Simulation summary

When ScTaP2 (space group P4/mmm, No. 123) is calculated with DFT (PBEsol) (remark: without LO-TO splitting), the ω_max(Γ) is 407 1/cm.

We ran DFT (PBEsol) on CsMg4PAs2 (space group P4/mmm, No. 123) (remark: without LO-TO splitting) and found that its ω_max(Γ) is 318 1/cm.

When Sr4AuHg3 (space group Pmm2, No. 25) is calculated with DFT (PBEsol) (remark: doubtful: it relaxed to a cell whose proportions differ from the given one's by over 8%; without LO-TO splitting), the ω_max(Γ) is 120 1/cm.

When InAlWO6 (space group P-31c, No. 163) is calculated with PET-MAD-S 1.6 (machine-learned potential) (remark: without LO-TO splitting), the ω_max(Γ) is 820 1/cm.

When W3Pd2 (space group I4/mmm, No. 139) is calculated with PET-OMAD-S (machine-learned potential) (remark: without LO-TO splitting), the ω_max(Γ) is 196 1/cm.

When LiLu2NbO6 (space group P2_1/c, No. 14) is calculated with SevenNet-0 (machine-learned potential) (remark: without LO-TO splitting), the ω_max(Γ) is 693 1/cm.

When Sc2Pt6B (space group Fm-3m, No. 225) is calculated with SevenNet-0 (machine-learned potential) (remark: without LO-TO splitting), the ω_max(Γ) is 459 1/cm.

We ran DFT-LDA on ordered Mg0.25Zn0.75Se (space group P-43m, No. 215) (remark: without LO-TO splitting) and found that its ω_max(Γ) is 312 1/cm.

When Mn2Pt2Ni3 (space group Cmmm, No. 65) is calculated with MACE-MPA-0 (machine-learned potential) (remark: without LO-TO splitting), the ω_max(Γ) is 283 1/cm.

We ran DFT (PBEsol) on orthorhombic PbCl2 (strained +0.75% in shear between [010] and [100]) (remark: without LO-TO splitting) and found that its ω_max(Γ) is 219 1/cm.

When ordered Ga0.75Al0.25As0.625Sb0.375 (space group R3m, No. 160) is calculated with PET-OMAD-S (machine-learned potential) (remark: without LO-TO splitting), the ω_max(Γ) is 356 1/cm.

We ran HSE06 hybrid DFT on Pt10AlGaAs2 (space group I4/mmm) (remark: without LO-TO splitting) and found that its ω_max(Γ) is 250 1/cm.

When Hf2Mn3Co (space group R-3m) is calculated with PET-OMat-S (machine-learned potential) (remark: without LO-TO splitting), the ω_max(Γ) is 311 1/cm.

When Re3Si (space group Fm-3m) is calculated with r2SCAN meta-GGA (remark: without LO-TO splitting), the ω_max(Γ) is 249 1/cm.

We ran MACE-MPA-0 (machine-learned potential) on SrGaTaS5 (space group C2/c, No. 15) (remark: without LO-TO splitting) and found that its ω_max(Γ) is 418 1/cm.

When CoAu4Ni2Cu (space group P4mm, No. 99) is calculated with r2SCAN meta-GGA (remark: doubtful; without LO-TO splitting), the ω_max(Γ) is 219 1/cm.

When Ti2ZrSiGe5 (space group C2, No. 5) is calculated with PET-OMAD-S (machine-learned potential) (remark: without LO-TO splitting), the ω_max(Γ) is 305 1/cm.

When Al3S4 (space group Cmmm) is calculated with PET-MAD-S 1.6 (machine-learned potential) (remark: without LO-TO splitting), the ω_max(Γ) is 458 1/cm.

We ran vdW-DF3-opt2 on SrS3 (space group P-42_1m, No. 113) (remark: without LO-TO splitting) and found that its ω_max(Γ) is 430 1/cm.

We ran PET-OMat-S+D3(BJ) (machine-learned potential) on ZrSiS (space group P4/nmm, No. 129) ((110) biaxial strain, ε_∥ = -3%, ε_⊥ = 0) (remark: without LO-TO splitting) and found that its ω_max(Γ) is 430 1/cm. As measured, unstrained ZrSiS (tetragonal PbFCl-type, P4/nmm) has a highest zone-centre phonon of 347 cm⁻¹ (single crystal, 300 K, Raman spectroscopy).

We ran PET-OMat-S (machine-learned potential) on Sn4ZnTe5 (space group R-3m, No. 166) (remark: without LO-TO splitting) and found that its ω_max(Γ) is 134 1/cm.

When Co2NiSn (space group P4/mmm) (on the lattice of Pd2NiSn) is calculated with GAM (remark: doubtful; without LO-TO splitting), the ω_max(Γ) is 208 1/cm.

When AuRhSe2 (space group P6_3/mmc, No. 194) is calculated with DFT (PBEsol) (remark: without LO-TO splitting), the ω_max(Γ) is 288 1/cm.

When BaAg2PbSi (space group I4mm) is calculated with PET-OMat-S (machine-learned potential) (remark: without LO-TO splitting), the ω_max(Γ) is 213 1/cm.